Calculated properties

Task: estimate the GGA-PBEsol result for a (100)-oriented surface of BaCoNiAs2 (I-4m2) (5.9 Å thick).
Answer: vacuum work function 3.22 eV

Q: What does HSE06@PBE give for a (11-20)-oriented surface of sodium yttrium chloride (Na3YCl6) (R-3) (3.5 Å thick)?
A: The theoretical minimum direct energy gap is 5.764 eV.

Task: estimate the HSEsol result for neutral V_Bi in a sheet of BiSbTe3 (20-atom supercell) (remark: doubtful).
Answer: vacuum work function 5.50 eV

In experiments on SiO2 (P3121), a = 4.903, c = 5.393 Å (quartz).
Q: What does GGA-PBE give for α-quartz silicon(IV) oxide?
A: The a is 5.021 Å and the length of lattice vector c is 5.512 Å.

Task: estimate the PET-OMat-S (machine-learned potential) result for W_V in CoVTe4 (P-6m2) (1 of 4 replaced) (remark: doubtful: it includes the strain energy of another functional's geometry).
Answer: ΔE_sub 0.90 eV

Q: What does GGA-PBEsol give for ordered Hf0.2Ti0.8N (I4/m) (remark: doubtful: it includes the strain energy of another functional's geometry)?
A: The E_f is -2.14 eV/atom.

Q: What does GGA-PBE give for a (010)-oriented surface of GeSi2N4 (P21/m) (4.4 Å thick) (remark: doubtful: it includes the strain energy of another functional's geometry)?
A: The E_surf is 2.51 J/m^2.

As measured, NbC (Fm-3m) has a mean surface energy of 2.35 J/m².
Task: estimate the GGA-PBEsol result for a (110)-oriented surface of rock-salt columbium carbide (Fm-3m) (11.0 Å thick).
Answer: E_surf 3.38 J/m^2

In the lab, Ga3Te2Se (alloy, C2/m) shows a band gap of 1.78 eV (nanostructure, room-temperature photoluminescence).
Q: What does PBEsol+D3(BJ) give for a 2D sheet of Ga3Te2Se (Cm) (thickness 1 layer)?
A: The theoretical band-gap energy is 1.50 eV.

Q: What does DFT-LDA give for Ag substituting for Mg (site 2 of 2) in Mg6AlSn (P-6m2) (1 in 18) (remark: doubtful: it includes the strain energy of another functional's geometry)?
A: The ΔE_sub is -0.09 eV.

Q: What does revPBE give for Ta_Mo in WMoCuAl5 (P4/mmm) (1 of 4 replaced) (remark: doubtful: it includes the strain energy of another functional's geometry)?
A: The ΔE_sub is 0.14 eV.

Task: estimate the r²SCAN result for a (001)-oriented surface of caesium triiodide (CsI3) (Pnma) (10.5 Å thick).
Answer: EA 4.00 eV

Task: estimate the GGA-PBE result for a (11-20)-oriented surface of delafossite copper indium oxide (5.0 Å thick).
Answer: ionisation energy 4.67 eV

Task: estimate the PBE+D3(BJ) result for a 2D sheet of As4P3Br3 (Cm) (2-layer-thick film).
Answer: mean nearest-neighbour distance 2.498 Å, height difference Δz between the highest and lowest atoms 10.11 Å and mean layer spacing 5.740 Å

Task: estimate the PET-OMAD-S+D3(BJ) (machine-learned potential) result for W3MoS7Te (Cm).
Answer: E_f -0.91 eV/atom

Task: estimate the GGA-PBE result for L12 ScIr3 (Pm-3m) (remark: doubtful: it includes the strain energy of another functional's geometry).
Answer: E_f -0.58 eV/atom

Task: estimate the GGA-PBEsol result for the (110) surface of In2Si2O7 (C2/m) (5.2 Å film).
Answer: E_surf 0.97 J/m^2

Task: estimate the r2SCAN+rVV10 result for Bi_Sn in tetragonal tin(II) oxide (1 of 16 replaced).
Answer: electronic density of states near the Fermi level (within about 0.4 eV) 0.081 states/eV per atom

Task: estimate the GGA-PBEsol result for neutral Sb_Co (12-fold site) in Co2Sb (P4/nmm) (24-atom supercell).
Answer: average outward relaxation of the first-neighbor shell around the defect 0.076 Å and largest atomic shift in the host crystal 0.215 Å

Q: What does GGA-PBEsol give for Ge4BiSb3Se10 (Pm)?
A: The average distance between Sb and its 6 nearest neighbours is 2.859 Å and the average distance between Bi and its 6 nearest neighbours is 2.917 Å.

Q: What does r²SCAN give for Cd3InGaGeO8 (Cm) (remark: doubtful: it includes the strain energy of another functional's geometry)?
A: The mixing energy relative to Cd3In2GeO8 and Cd3Ga2GeO8 in the Cm structure is 24.17 meV/atom.

Q: What does HSE06@PBE give for a (11-20)-oriented surface of ordered AlP0.5As0.5 (R3m) (17.8 Å thick)?
A: The theoretical band-gap energy is 1.66 eV.

In experiments on VTe2 (P-3m1), the work function is 4.7 eV (film, 1 layer, (001) face, 300 K, synchrotron photoemission).
Q: What does GGA-PBE give for a sheet of 1T-VTe2 (P-3m1) (2 layers)?
A: The vacuum work function is 4.54 eV.

Q: What does PET-OMat-S (machine-learned potential) give for a (100)-oriented surface of BaCuNiAs2 (I-4m2) (6.3 Å thick)?
A: The E_surf is 0.62 J/m^2.